{"compound": "KCaPO₄", "space_group": "P2₁/c", "method": "r2SCAN meta-GGA", "minimum optical phonon frequency ω_min at the Γ point (imaginary modes negative) [cm^-1]": 36.08}
{"compound": "Sc₂Fe₄SiGeC₂", "space_group": "Amm2", "method": "PET-OMat-S (machine-learned potential)", "E_form [eV per atom]": -0.46}
{"compound": "Y₃CuAg₂Al₃", "space_group": "P6̄2m", "method": "DFT-LDA", "electronic DOS in a window of about ±0.2 eV centered on the Fermi energy [states/eV per atom]": 0.541}
{"compound": "YV₂Ru₃", "space_group": "P4/mmm", "system": "under 9 GPa", "method": "r²SCAN-L", "remark": "doubtful: the average over energy may be far from the value at the Fermi level itself, and can even change the other way", "electronic DOS in a window of about ±0.2 eV centered on the Fermi energy [states/eV per atom]": 0.860}
{"compound": "CrTe₅", "space_group": "Cmcm", "method": "r²SCAN+rVV10", "calculated band gap [eV]": 0.00}
{"compound": "Sc₂VPO₈", "space_group": "I4̄m2", "system": "under 1.5 GPa", "method": "PBEsol+U", "CBM effective mass [m_e]": 1.56}
{"compound": "Ga₄NPAs₂", "space_group": "P4̄m2", "method": "HSE06 hybrid DFT", "calculated direct gap Eg,dir [eV]": 0.803, "median photon energy hν for optical transitions [eV]": 5.413}
{"compound": "HfMoWN₃", "space_group": "Imm2", "system": "under 2.5 GPa", "method": "rev-vdW-DF2", "electronic DOS in a window of about ±0.2 eV centered on the Fermi energy [states/eV per atom]": 0.528}
{"compound": "Sr₂TaNO₃", "space_group": "Immm", "system": "(001) biaxial strain, ε = +1.5%", "method": "HSE06 hybrid DFT", "calculated band gap [eV]": 1.80}
{"compound": "C6H6N2O2", "space_group": "Pna21", "method": "r²SCAN+D3(BJ)", "harmonic mean of the directional hole effective masses [m_e]": 5.364}
{"compound": "CaMgNiGa2", "space_group": "P4/mmm", "system": "at 1.5 GPa", "method": "DFT-LDA", "electronic DOS in a window of about ±0.2 eV centered on the Fermi energy [states/eV per atom]": 0.506}
{"compound": "Hf₂Ta₃Al₆", "space_group": "Cmmm", "method": "LAK", "calculated band gap [eV]": 0.00}
{"compound": "Nb2WTiO8", "space_group": "Cmmm", "method": "r2SCAN meta-GGA", "incompressibility [GPa]": 260}
{"compound": "IrSi", "space_group": "P2₁/c", "system": "(001) biaxial strain, ε = -2.4%", "method": "DFT (PBEsol)", "mean atomic volume [Å³/atom]": 13.4, "experiment": "unstrained IrSi (Pnma): volume = 13.99 Å³/atom (diffraction)"}
{"compound": "LiGeP", "space_group": "R3m", "method": "DFT (PBEsol)", "mean atomic volume [Å³/atom]": 18.5}
{"compound": "α-CF₄", "system": "under 4 GPa", "method": "DFT-LDA", "remark": "doubtful", "harmonic mean of the directional hole effective masses [m_e]": 5.633}